Simulation summary

TaW2Ga (space group P4/mmm) / r²SCAN / phonon contribution to the basal-plane electrical resistivity at room temperature: 46.36 μΩ·cm / phonon resistivity ρ_ph parallel to c at room temperature: 19.85 μΩ·cm / EPC constant λ: 0.543 / electronic MFP λ_e (T = 300 K): 4.156 nm
KNa2POS3 (space group Cm), under biaxial strain of +4.5% in the (001) plane, other dimensions fixed / LDA / calculated band gap: 2.57 eV
Cs4SnPbSb4 (space group I222) / GGA-PBEsol (remark: doubtful: the gap is so narrow that the bands may be inverted) / harmonic average of the effective mass of holes over crystal directions: 0.701 mₑ
NiB (space group Cmcm) / HSE / minimum optical phonon frequency ω_min at the Γ point (imaginary modes negative): 201.0 cm^-1
NaZr2PTe2 (space group R-3m), on the lattice of NaZr2AsTe2 / BLYP / D(E) averaged from about 0.2 eV below to about 0.2 eV above E_F: 0.316 states/eV per atom
Ta2TiMo9 (space group Immm) / GGA-PBEsol / polycrystalline longitudinal sound velocity: 5.985 km/s / polycrystalline shear wave velocity: 3.145 km/s / θ_D from the mean sound velocity: 418.8 K
Nb4Mo3Ir (space group Pmmm) / optB86b-vdW / calculated band gap: 0.00 eV
B2 ZnMn / SCAN+rVV10 / cell volume per atom: 14.0 Å3/atom [observed: volume = 14.47 Å³/atom (diffraction)]